According to r2SCAN, lithium gallium disulfide (LiGaS2) (I-42d) (lattice fixed to that of LiAlS2) has a calculated band gap of 3.7 eV. In the lab, unstrained LiGaS2 (orthorhombic Pna21) shows a band gap of 4.15 eV (single crystal, optical absorption).

According to M11, CaMg2P2 (P-3m1) has a calculated band gap of 6.3 eV.

At the HSE06 level, TiPt2 (I4/mmm) (on the lattice of HfPt2) shows a calculated band gap of 0.0 eV.

At the evGW0@r²SCAN level, SrTiF5 (C2/c) (at 4.5 GPa) shows a calculated band gap of 4.8 eV.

At the r²SCANh level, ordered Mg0.8Zn0.2S0.8Te0.2 (Imm2) shows a calculated band gap of 2.4 eV.

According to PBEsol, NaNS3 (R-3c) has a calculated band gap of 0.0 eV.

According to AM05, Sr2ScNbO6 (C2/m) (sheared by +2.4% between the [001] and [010] axes) has a calculated band gap of 3.0 eV.

According to PBEsol+DMFT, Mn4Pd3Pt (P4/mmm) (remark: not the ground state) has a calculated band gap of 0.0 eV.

At the B1WC level, ordered CdSe0.5Te0.5 (P-4m2) shows a calculated band gap of 1.2 eV.

At the HSE06 level, ordered AlSb0.75As0.25 (R-3m) (at 1.5 GPa) shows a calculated band gap of 0.0 eV.

According to HSE06, ZrTa2PdZn2 (I4mm) has a calculated band gap of 0.0 eV.

At the PBEsol level, LiYAuIn (F-43m) (remark: doubtful: the gap is so narrow that the bands may be crossed or inverted) shows a calculated band gap of 0.1 eV.

At the HSE06 level, Ca3Zn2Ga (P4/mmm) (ε_biax = +0.5% in the (100) plane) shows a calculated band gap of 0.0 eV.

According to mTASK, Na3Cl2Br (P-3m1) has a calculated band gap of 9.0 eV.

At the r²SCAN+D3(BJ) level, ordered MgAs0.5P3.5 (P1) shows a calculated band gap of 0.6 eV.

According to PBEsol, TaVB4 (P6/mmm) (lattice fixed to that of ScVB4) has a calculated band gap of 0.0 eV.

At the HSE12 level, LiBaN (Pnma) shows a calculated band gap of 1.6 eV.

At the MS1 level, ordered Hg0.5Zn0.5S0.75Se0.25 (P3m1) (remark: doubtful: the gap is so narrow that the bands may be crossed or inverted) shows a calculated band gap of 0.1 eV.

According to PBEsol, CaLaNi (I4mm) has a calculated band gap of 0.0 eV.

At the r²SCAN+D3(BJ) level, Hf2PtS5Se (P3m1) (uniaxially strained by +1% along [1-100]) shows a calculated band gap of 0.8 eV.

According to QSGW, K2AsF5 (I4mm) has a calculated band gap of 9.6 eV.

According to rSCAN, AuSbSe2 (R-3m) has a calculated band gap of 0.2 eV.

According to WC, LiAuTe (F-43m) has a calculated band gap of 0.0 eV.

At the evGW0@r²SCAN level, ordered Sc0.25Ga0.5Al0.25N (Amm2) (uniaxially strained by +0.75% along [100]) shows a calculated band gap of 3.8 eV.